Simulation summary

Ti-Rh-Co compound TiRhCo$_2$ (P4/mmm, No. 123) | DFT-HSE06 | atomic volume 12.0 A^3/atom
Ta-Al compound TaAl (Cmcm, No. 63) | DFT-PBEsol | atomic volume 16.4 A^3/atom
titanium niobium boride (TiNbB$_4$) (Pmmm, No. 47), (1,1) superlattice | AM05 | atomic volume 8.7 A^3/atom
ScPS$_2$Se$_2$ (C2, No. 5) | r2SCAN+D3(BJ) | atomic volume 24.3 A^3/atom
AlB$_4$N$_5$ (I$\bar{4}$m2, No. 119), at p = 7.5 GPa | TM | atomic volume 6.5 A^3/atom
InGa$_2$BAs$_3$P (Cm, No. 8) | GFN1-xTB (tight binding) | atomic volume 20.9 A^3/atom
K3Sc2AlSb3H3 (R3) | HISS+SOC | atomic volume 28.5 A^3/atom
Ta-W compound TaW$_3$ (Immm, No. 71) | rev-vdW-DF2 | atomic volume 16.3 A^3/atom
lead telluride (PbTe) (P6$_3$/mmc, No. 194), under uniaxial strain of +1.6% in the [11$\bar{2}$0] direction | GFN1-xTB (tight binding) | atomic volume 30.2 A^3/atom; vs measured: unstrained PbTe (Fm-3m): volume = 33.61 Å³/atom (298 K, diffraction)
Ge$_5$S$_3$Te$_2$ (C2/m, No. 12) | optB88-vdW | atomic volume 24.0 A^3/atom
β-PbO2 (P42/mnm), -1.2% biaxial strain in the (100) plane | HSE12s | atomic volume 13.4 A^3/atom; vs measured: unstrained PbO2 (P42/mnm): volume = 13.88 Å³/atom (diffraction)
Ta-Ti-W compound Ta$_3$Ti$_2$W (Cmmm, No. 65) | DFT-PBEsol | atomic volume 16.9 A^3/atom
Ca-La-Cu-Ga compound CaLaCuGa (F$\bar{4}$3m, No. 216) | DFT-PBEsol | atomic volume 23.5 A^3/atom
MgCdSeS (I41md) | DFT-r2SCAN | atomic volume 20.5 A^3/atom
Fe-Al compound Fe$_7$Al$_2$ (P$\bar{3}$m1, No. 164), at p = 6 GPa | DFT-HSE06 (remark: doubtful: the cell isn't fully relaxed) | atomic volume 12.1 A^3/atom
GaPOS3 (P1) | B3PW91 | atomic volume 21.7 A^3/atom
lead selenide (PbSe) (P2$_1$/m, No. 11), at p = 1.5 GPa | DFT-PBEsol | atomic volume 29.8 A^3/atom; vs measured: PbSe (Fm-3m) at ambient pressure: volume = 28.45 Å³/atom (120 K, diffraction)
Mg2HgSSe2 (P3m1) | HISS+SOC | atomic volume 25.7 A^3/atom
Cd$_2$HgZnSe$_3$S (Pmm2, No. 25) | DFT (LDA) | atomic volume 25.1 A^3/atom
cobalt platinum fluoride (CoPtF$_6$) (R$\bar{3}$, No. 148), (10$\bar{1}$0)-plane biaxial strain: +0.8% | SevenNet-l3i5 (machine-learned potential) | atomic volume 13.4 A^3/atom; vs measured: unstrained CoPtF6 (R-3): volume = 12.46 Å³/atom (diffraction)
Zr-Pd-Ni-Al compound ZrPdNiAl (F$\bar{4}$3m, No. 216) | HSEsol | atomic volume 15.0 A^3/atom
La-Al compound LaAl (I4/mmm, No. 139) | DFT-PBEsol | atomic volume 25.9 A^3/atom
calcium nickel fluoride (CaNiF$_6$) (R$\bar{3}$, No. 148), under uniaxial strain of +4.5% in the [1$\bar{1}$00] direction | DFT (LDA) | atomic volume 11.2 A^3/atom
Ba$_3$Zn$_3$SbAs$_2$H$_3$ (R3, No. 146) | DFT-r2SCAN | atomic volume 21.6 A^3/atom